Formula; Space group; Case; Method; Remark; V/N [A^3/atom]; experiment
Sr2PbSb2; Cmc2_1; -; MACE-MPA-0 (machine-learned potential); -; 36.4; -
CdHg2Te3; F222; -; r2SCAN; -; 28.1; -
Zr2TaVGe2; Immm; -; PBEsol; -; 17.2; -
Pt5NiGe3; Amm2; under an applied pressure of 6 GPa; PBEsol; -; 14.3; -
AgGa2S3Br; Cm; -; r2SCAN; -; 23.9; -
CeFeGe2; Cmcm; -; MS0; -; 17.6; -
vanadium(V) oxide; P-1; -; r2SCAN+D3(BJ); -; 12.9; V2O5 (Pmmn): volume 12.91 Å³/atom (diffraction)
UIr2; Fd-3m; -; LDA; doubtful; 16.8; volume 17.64 Å³/atom (diffraction)
mercuric iodide; Cmc2_1; -; rev-vdW-DF2; -; 40.0; volume 40.75 Å³/atom (diffraction)
GeSc4STe6; P-3m1; -; rev-vdW-DF2; -; 27.6; -
lutetium tantalate; I4_1/amd; -; HSE06; -; 14.3; LuTaO4 (P2/c): volume 11.92 Å³/atom (diffraction)
ZnPb2Sn2Te5; R3m; -; PBEsol; -; 30.2; -
Nb3SnC; Cmcm; +1% isotropic strain within the (100) plane; PBEsol; -; 16.0; -
CuAgSb2Se4; Pmn21; -; r2SCAN; -; 25.6; -
Hf6Bi2As; P-62m; -; PET-OMat-S (machine-learned potential); -; 22.0; -
ordered In0.875Ga0.125Te0.375Se0.625; P3m1; +1.5% isotropic strain within the (0001) plane; MACE-MPA-0+D3(BJ) (machine-learned potential); -; 32.0; -
YFeZn5; P4/mmm; -; MACE-MPA-0 (machine-learned potential); not the ground state; 18.1; -
Sc4InSnC2; P-6m2; -; PBEsol; -; 17.9; -
VRuCrPt; Pmmm; -; PBEsol; -; 13.1; -
HfAu4Hg; C2/m; -; HSE06; -; 18.8; -
ordered In0.25Al0.75As0.875Sb0.125; P3m1; -; GFN1-xTB (tight binding); -; 23.3; -
C7H5Br2NO2; P-1; under an applied pressure of 2 GPa; r2SCAN+D3(BJ); -; 10.8; C7H5Br2NO2 (P-1) at ambient pressure: volume 12.35 Å³/atom (293 K, diffraction)
Mg2GaAl3O8; R3m; -; SevenNet-l3i5 (machine-learned potential); -; 9.9; -
sodium selenide; Pn-3m; -; r2SCAN; -; 40.7; Na2Se (Fm-3m): volume 26.31 Å³/atom (diffraction)